Calculated properties

argutite (germanium dioxide), (1 0 1) face, 7.3-Å-thick slab / HSE06@PBE / calculated E$_{g}$ 3.54 eV [experiment: bulk GeO2 (rutile, P42/mnm): band gap = 4.68 eV]
ordered In$_{0.8}$Ga$_{0.2}$As$_{0.6}$Sb$_{0.4}$ (Cm) / PBE / calculated E$_{g}$ 0.00 eV
Ba$_{2}$ZrSnO$_{6}$ (Fm-3m) / LDA / calculated E$_{g}$ 4.29 eV [experiment: BaZr0.5Sn0.5O3 (alloy, Pm-3m): band gap = 4.2 eV (UV-vis diffuse reflectance at room temperature)]
NiSnAs$_{2}$ (11-20) surface (R3m), 8.0-Å-thick slab / PBE / calculated E$_{g}$ 0.00 eV
Sc$_{2}$InN$_{3}$ (0 0 1) surface (Immm), 9.7-Å-thick slab / LDA / calculated E$_{g}$ 0.78 eV
SnSi2Ge3 (I-4m2), (100) surface, 8.2 Å film, hydrogen-capped / PBE / calculated E$_{g}$ 0.88 eV
RhCo (10-10) surface (R-3m), 4.5-Å-thick slab / LDA / calculated E$_{g}$ 0.00 eV
lithium bismuthide, (0001)-oriented film, approximately 8 Å thick / PBE / calculated E$_{g}$ 0.93 eV
indium monosulfide (P6$_{3}$/mmc), two-dimensional structure, 2 ML / HSE06@PBE / calculated E$_{g}$ 2.12 eV [experiment: bulk InS (orthorhombic, Pnnm): band gap = 2.11 eV (single crystal, 10 K, optical absorption)]
ordered BiSbSe$_{1.5}$Te$_{1.5}$ (Pm) / HSEsol / calculated E$_{g}$ 0.55 eV
AlGa$_{5}$P$_{6}$ (Cm) / GLLB-SC / calculated E$_{g}$ 2.65 eV
InAl$_{2}$Sb$_{3}$ (P3m1) / HSE06@PBE / calculated E$_{g}$ 1.07 eV